{"formula": "AlCu", "sg": "P-1", "xc": "GGA-PBE", "DOS near EF (about ±0.2 eV) [states/eV per atom]": 0.218}
{"formula": "HfSn2SiO8", "sg": "Pmmm", "case": "-2% biaxial strain in the (001) plane", "xc": "rSCAN", "hole conductivity effective mass (directional harmonic mean) [mₑ]": 2.080}
{"formula": "KCuVN2", "sg": "P-4m2", "case": "-1% biaxial strain in the (001) plane", "xc": "GGA-PBEsol", "lattice parameter a [Å]": 3.456, "c lattice constant [Å]": 6.172, "mass per unit volume [g/cm³]": 4.091, "avg. NN distance rNN [Å]": 2.125, "minimum distance from N to its nearest neighbors [Å]": 1.969, "longest center-to-vertex distance in the N coordination polyhedron [Å]": 1.969}
{"formula": "GeSi11", "sg": "P3m1", "xc": "MACE-MPA-0 (machine-learned potential)", "mean atomic volume [A^3/atom]": 21}
{"formula": "NbP", "sg": "I41md", "xc": "DFT-LDA", "compression modulus [GPa]": 211, "lab value": "bulk modulus = 207 GPa (synchrotron XRD in a diamond anvil cell)"}
{"formula": "WMoTeSe3", "sg": "P1", "case": "-1% uniaxial strain along [001]", "xc": "HSE06@PBE", "calculated minimum vertical band gap [eV]": 1.530}
{"formula": "HfZrNbN3", "sg": "P-3m1", "case": "P-3m1 order with 0% unlike pairs", "xc": "PET-OMat-S (machine-learned potential)", "E_f [eV/atom]": -1.5}
{"formula": "Mo2SSe3", "case": "atomically thin sheet, +3.2% uniaxial strain along a shortest lattice vector, other dimensions held", "xc": "PET-OMat-S (machine-learned potential)", "E_strained − E_unstrained [meV/atom]": 9.776, "uniaxial membrane stress (negative in compression) [N/m]": 3.042}
{"formula": "ZnHgTe2", "sg": "R3m", "case": "+2% biaxial strain in the (0001) plane", "xc": "DFT-LDA", "E_strained − E_unstrained [meV/atom]": 6.547, "mean biaxial stress (tension positive) [GPa]": 1.679}
{"formula": "RbSnClI2", "sg": "P4/mmm", "case": "at 4 GPa", "xc": "PBE+D3(BJ)", "mean atomic volume [A^3/atom]": 37}
{"formula": "V2SeS", "sg": "Pmmn", "case": "+0.8% biaxial strain in the (010) plane", "xc": "PET-OMAD-S (machine-learned potential)", "E_strained − E_unstrained [meV/atom]": 1.219, "mean biaxial stress (tension positive) [GPa]": 1.699}
{"formula": "In4P2AsN", "sg": "R3m", "xc": "GFN1-xTB (tight binding)", "elastic tensor component C44 [GPa]": 9.01, "VRH Poisson's ratio": 0.379, "theoretical Vickers hardness (Hv, empirical model) [GPa]": 2.405, "longitudinal acoustic velocity (polycrystalline average) [km s⁻¹]": 3.977, "vt (polycrystal) [km s⁻¹]": 1.753, "Debye temperature from elastic constants [K]": 203.0}
{"formula": "WMoTe4", "case": "atomically thin sheet", "xc": "HSE06 hybrid DFT", "calculated minimum vertical band gap [eV]": 1.619}
{"formula": "MoSTe", "case": "atomically thin sheet, +1% biaxial strain in its plane", "xc": "GGA-PBE", "softest optical mode frequency at q = 0 (negative if unstable) [cm-1]": 156.9}
{"formula": "Bi3SbSe6", "case": "atomically thin sheet, -1% uniaxial strain in its plane, at right angles to a shortest lattice vector", "xc": "GGA-PBE", "valence band maximum below the vacuum level [eV]": 5.5}
{"formula": "Ge7Si5", "sg": "P3m1", "case": "+1.5% biaxial strain in the (10-10) plane", "xc": "GGA-PBEsol", "E_strained − E_unstrained [meV/atom]": 4.803, "mean biaxial stress (tension positive) [GPa]": 2.458}
{"formula": "AlGaB4N6", "sg": "Pm", "case": "-1% biaxial strain in the (001) plane", "xc": "r2SCAN meta-GGA", "E_strained − E_unstrained [meV/atom]": 3.351, "mean biaxial stress (tension positive) [GPa]": -6.850}
{"formula": "CuPt-ordered In2PAs", "xc": "GGA-PBEsol", "mean atomic volume [A^3/atom]": 27}
{"formula": "GdScIr4", "sg": "F-43m", "xc": "PET-OMat-S (machine-learned potential)", "remark": "without LO-TO splitting", "top zone-centre optical mode [cm-1]": 227}
{"formula": "SnGe3O8", "sg": "C2/m", "xc": "DFT-LDA", "hole conductivity effective mass (directional harmonic mean) [mₑ]": 1.297}
{"formula": "YLuSi2O7", "sg": "C2", "xc": "r2SCAN meta-GGA", "conduction-band effective mass [mₑ]": 0.52}
{"formula": "InYAl2N4", "sg": "P-42m", "xc": "GGA-PBE", "compression modulus [GPa]": 146}
{"formula": "Ca2MgPbGe2", "sg": "P-4m2", "case": "P-4m2 order with 100% unlike pairs", "xc": "GGA-PBE", "mean atomic volume [A^3/atom]": 28}
{"formula": "ScSi2TaO8", "sg": "I-4m2", "xc": "SevenNet-l3i5 (machine-learned potential)", "compression modulus [GPa]": 230}
{"formula": "LaAlO3", "sg": "I4/mcm", "case": "+1.5% uniaxial strain along [001]", "xc": "PET-MAD-S 1.6 (machine-learned potential)", "remark": "without LO-TO splitting", "top zone-centre optical mode [cm-1]": 762}
{"formula": "TiCr2Ga6", "sg": "C222", "case": "on the lattice of TiCr2Si6", "xc": "WC", "DOS near EF (about ±0.2 eV) [states/eV per atom]": 0.719}
{"formula": "CuAu-ordered AlGaAs2", "sg": "P-4m2", "case": "-0.5% uniaxial strain along [100]", "xc": "DFT-LDA", "c lattice constant [Å]": 5.621, "mass per unit volume [g/cm³]": 4.641, "avg. NN distance rNN [Å]": 2.427, "minimum distance from As to its nearest neighbors [Å]": 2.426, "longest center-to-vertex distance in the As coordination polyhedron [Å]": 2.431, "mean lateral strain ε_lat [%]": 0.122}
{"formula": "TaNbN2", "sg": "P-6m2", "xc": "PET-OMat-S (machine-learned potential)", "softest optical mode frequency at q = 0 (negative if unstable) [cm-1]": 170.3}
{"formula": "SiGe2N4", "sg": "P21/m", "case": "+3% biaxial strain in the (010) plane", "xc": "DFT-LDA", "calculated electronic band gap [eV]": 2.3}
{"formula": "LiCuVO4", "sg": "Imma", "case": "-1.5% biaxial strain in the (010) plane", "xc": "GGA-PBEsol", "lattice parameter a [Å]": 5.553, "cell parameter along the b axis [Å]": 5.800, "c lattice constant [Å]": 8.579, "mass per unit volume [g/cm³]": 4.458, "avg. NN distance rNN [Å]": 1.804, "minimum distance from O to its nearest neighbors [Å]": 1.672, "lab value": "LiCuVO4 (Imma): a = 5.662, b = 5.809, c = 8.758 Å (diffraction, on the paper's own axes)"}
{"formula": "Mn6AuGaC2", "sg": "P4/mmm", "case": "+1% biaxial strain in the (100) plane, other dimensions held", "xc": "optB88-vdW", "net magnetic moment μ [μB/atom]": 1.4}
{"formula": "Au3Ag3Sn2", "sg": "Amm2", "case": "-1.2% biaxial strain in the (001) plane", "xc": "GGA-PBE", "longest center-to-vertex distance in the Au coordination polyhedron [Å]": 3.079, "strain perpendicular to the (001) plane [%]": 1.528}